Simulation summary

When CaGa₂O₄ (Fd3̄m, #227) is calculated with vdW-DF-C09, the volume is 12 Å³ per atom. In the lab, CaGa2O4 (P21/c) shows a volume of 13.29 Å³/atom (diffraction). When Ti₄TaCo₅ (P4/mmm, #123) is calculated with SevenNet-0 (machine-learned potential), the volume is 13 Å³ per atom. When MgZn2SeTe2 (P3m1) (+1.2% uniaxial strain along [0001]) is calculated with revTPSS, the volume is 28 Å³ per atom. We ran PET-OMAD-S (machine-learned potential) on B1 YN and found that its volume is 14 Å³ per atom. Experiment gives it a volume of 14.65 Å³/atom (diffraction). When CuC2NH2Br (P-1) (+1.2% biaxial strain in the (010) plane) is calculated with HSE06+D3(BJ), the volume is 13 Å³ per atom. Experimentally, unstrained CuC2NH2Br (P-1) has a volume of 13.89 Å³/atom (120 K, diffraction). We ran HSE06 hybrid DFT on CuF₃ (R3̄c, #167) (under biaxial strain of -1.2% in the (101̄0) plane) and found that its volume is 12 Å³ per atom. When Ge is calculated with DFT-LDA, the volume is 22 Å³ per atom. In the lab, it shows a volume of 22.63 Å³/atom (diffraction). We ran DFT (PBEsol) on In₂AlGaSe₄ (I4̄2m, #121) and found that its volume is 25 Å³ per atom. When NaBaAs (F4̄3m, #216) is calculated with PET-OMat-S+D3(BJ) (machine-learned potential), the volume is 34 Å³ per atom. When TiSnS₃Se (Pm, #6) is calculated with rVV10, the volume is 23 Å³ per atom. We ran PBEsol+D3(BJ) on InGaSSe (P3m1, #156) and found that its volume is 24 Å³ per atom. We ran HSE06 hybrid DFT on Co₂As₂O₇ (C2/m, #12) (at 15 GPa) and found that its volume is 11 Å³ per atom. Measurements on Co2As2O7 (P-1) at ambient pressure find a volume of 11.81 Å³/atom (295 K, diffraction). We ran HSE03 on V₂Si (I4/mcm, #140) and found that its volume is 13 Å³ per atom. We ran PET-OMAD-S (machine-learned potential) on CuInGa4Se8 (P-42m) and found that its volume is 24 Å³ per atom. When Ge₃SnO₈ (Pmmm, #47) is calculated with r2SCAN meta-GGA, the volume is 10 Å³ per atom. When YAl₂GaN₄ (Pmm2, #25) is calculated with r²SCAN+rVV10, the volume is 12 Å³ per atom. When ScV5 (Cmmm) is calculated with vdW-DF, the volume is 15 Å³ per atom. When KTlI₂ (R3m, #160) is calculated with SG4, the volume is 43 Å³ per atom. When Hf₂AlN (C2/m, #12) is calculated with PET-OMat-S (machine-learned potential), the volume is 16 Å³ per atom. When Mg₆SeO₅ (P31m, #157) is calculated with DFT (PBEsol), the volume is 14 Å³ per atom. When HfRu₂Ti (P4/mmm, #123) is calculated with DFT (PBEsol), the volume is 15 Å³ per atom. When FrPtH₂ (Cmcm, #63) is calculated with PET-MAD-S 1.6 (machine-learned potential), the volume is 24 Å³ per atom. We ran DFT-LDA on Rh₃P₃ICl₅ (P31m, #157) and found that its volume is 20 Å³ per atom. We ran DFT (PBEsol) on Mo₂Ag₂Cu (I4mm, #107) (uniaxially strained by +0.8% along [001]) and found that its volume is 15 Å³ per atom. When MgZrN₂ (R3̄m, #166) is calculated with r2SCAN meta-GGA, the volume is 11 Å³ per atom. We ran r²SCAN+D3(BJ) on Sc₂Ga₂AlN₅ (R3m, #160) and found that its volume is 10 Å³ per atom. We ran DFT (PBEsol) on Ta₃Nb₃As₃Sb₂P (C2, #5) (at 2 GPa) and found that its volume is 18 Å³ per atom. When TlBiF₄ (R3̄m, #166) is calculated with WC, the volume is 18 Å³ per atom. We ran r2SCAN meta-GGA on Ru₈Ga (I4/mmm, #139) and found that its volume is 14 Å³ per atom. When Ga₂Al₂P₃Sb (C2, #5) is calculated with PET-OMat-S (machine-learned potential), the volume is 23 Å³ per atom. We ran DFT-LDA on alpha-Li₃BN₂ and found that its volume is 9 Å³ per atom. In experiments on it, the volume is 9.45 Å³/atom (diffraction). When ZrPdSi (P-62m) is calculated with r2SCAN meta-GGA, the volume is 16 Å³ per atom.